DFT-HSE06 run on AgSrP (P63/mmc, No. 194) finished: net magnetization = 0.00 Bohr magnetons per atom
DFT-r2SCAN run on HoGa (Cmcm), (010) surface finished: γ_surf = 0.89 J/m^2
DFT-r2SCAN run on (310) AlBa2Ge2 surface (C2/m, No. 12) finished: WF = 2.74 eV
r²SCAN+rVV10 run on HgMg2Te3 (P3m1, No. 156) finished: net magnetization = 0.00 Bohr magnetons per atom
DFT-r2SCAN run on PtCa4O6 (R-3c, No. 167) finished: volume = 12.8 A^3/atom [experiment: volume = 12.87 Å³/atom (296 K, diffraction)]
r²SCAN+rVV10 run on orthorhombic ZnGeN2 finished: mass density = 6.12 g cm⁻³, energy relative to competing phases = -235 meV atom⁻¹, cohesive energy = 4.23 eV/atom
DFT-r2SCAN run on FeZr2 (I4/mcm, No. 140) finished: bulk modulus = 102 GPa
DFT-r2SCAN run on Ta11RuN12 (R32, No. 155) finished: formation energy from the elements = -1.17 eV/atom
r²SCANh run on Sr16Y7Bi8MnO48 (P-1) (remark: the magnetic order is undecided) finished: net magnetization = 0.05 Bohr magnetons per atom
r²SCAN+rVV10 run on (100) SnZn2GeN4 surface (Pc, No. 7) finished: γ_surf = 1.95 J/m^2
DFT-r2SCAN run on (331) SnZnPt surface (F-43m, No. 216) finished: γ_surf = 0.99 J/m^2
DFT-r2SCAN run on Al8ScLa3 (R3m, No. 160) finished: mass density = 4.39 g cm⁻³, energy relative to competing phases = 38 meV atom⁻¹, cohesive energy = 4.22 eV/atom, N(E_F) = 0.70 per eV per atom
HSEsol run on MoIn15Te8S16 (Cm, No. 8) finished: volume = 30.9 A^3/atom
DFT-r2SCAN run on InMg2PN4 (Pc, No. 7) finished: formation energy from the elements = -0.85 eV/atom
G0W0 from r²SCAN run on NbInO4 (P2/c, No. 13) finished: calculated minimum direct gap minus fundamental gap from G0W0, excluding exciton binding = 0.11 eV
DFT-r2SCAN run on (20-21) NiAs-type CrSb surface (P63/mmc, No. 194) finished: WF = 4.50 eV
DFT-PBEsol run on GaZrY (I4/mmm, No. 139) finished: shear modulus of elasticity = 40 GPa, Young's modulus E = 102 GPa
DFT-r2SCAN run on AlAg2BO4 (I-4, No. 82) finished: net magnetization = 0.00 Bohr magnetons per atom
vdW-DF-cx run on Bi2OSe2 (P4/nmm) finished: net magnetization = 0.00 Bohr magnetons per atom
DFT-r2SCAN run on Al2GaAg8 (C2/m, No. 12) finished: mass density = 8.91 g cm⁻³, energy relative to competing phases = 38 meV atom⁻¹, cohesive energy = 3.02 eV/atom, N(E_F) = 0.28 per eV per atom
r²SCAN+U run on NbCuO3F (P-1, No. 2) finished: mass density = 5.35 g cm⁻³, energy relative to competing phases = 40 meV atom⁻¹
DFT-r2SCAN run on (31-2) Zr4ON4 surface (C2/m, No. 12) finished: WF = 2.24 eV
diffusion Monte Carlo on cohesion (with LDA's fixed nodes) run on spinel ZnGa2O4 (Fd-3m) finished: diffusion Monte Carlo cohesive energy = 4.78 eV/atom
r²SCAN+rVV10 run on K2PbO2 (P-1) finished: formation energy from the elements = -1.44 eV/atom